First-principles data

Q: What does r2SCAN give for AgRbO in I4/mmm, No. 139 (I$\bar{4}$ before relaxation)?
A: The ρ is 4.748 g cm⁻³, the average nearest-neighbor distance is 2.310 angstrom, the unit-cell edge length a is 10.05 angstrom, the length of lattice vector c is 5.802 angstrom and the smallest separation between any silver atom and another atom is 2.052 angstrom.
In the lab, AgRbO (I4/mmm) shows a = 10.025, c = 5.67 Å (diffraction).